We ran r²SCAN on alpha-Ti3C2Al and found that its mean atomic volume is 12.7 Å3/atom.

When NiO in #166 (under biaxial strain of +3% in the (0001) plane) is calculated with PET-OMat-S (machine-learned potential), the mean atomic volume is 9.8 Å3/atom. As measured, unstrained NiO (Fm-3m) has a volume of 9.08 Å³/atom (diffraction).

We ran PBE on W2GaCuO8 in #3 (-1% axial strain in the [100] direction) and found that its mean atomic volume is 11.1 Å3/atom.

When SnGeTe2 in Cm is calculated with PBE, the mean atomic volume is 30.6 Å3/atom.

We ran GFN1-xTB (tight binding) on ordered Ge0.25Si0.75 in #156 and found that its mean atomic volume is 22.6 Å3/atom.

We ran SevenNet-0 (machine-learned potential) on InSc2N3 in #71 and found that its mean atomic volume is 12.0 Å3/atom.

When L12 SnMg3 is calculated with PET-OMAD-S (machine-learned potential), the mean atomic volume is 21.8 Å3/atom.

We ran PBE on Mn2Fe3PdNi4 in P4mm and found that its mean atomic volume is 12.3 Å3/atom.

We ran PBEsol on In2CdS4 in #40 and found that its mean atomic volume is 25.2 Å3/atom. Measurements on In2CdS4 (Fd-3m) find a volume of 22.48 Å³/atom (diffraction).

When HfSiC2 in #186 is calculated with LDA, the mean atomic volume is 12.7 Å3/atom.

We ran PBE on ordered Mg0.25Zn0.75S0.5Se0.5 in #156 and found that its mean atomic volume is 22.6 Å3/atom.

We ran GFN1-xTB (tight binding) on 3C-SiC (under biaxial strain of +1% in the (111) plane) and found that its mean atomic volume is 11.5 Å3/atom. In experiments on unstrained SiC (F-43m), the volume is 10.35 Å³/atom (diffraction).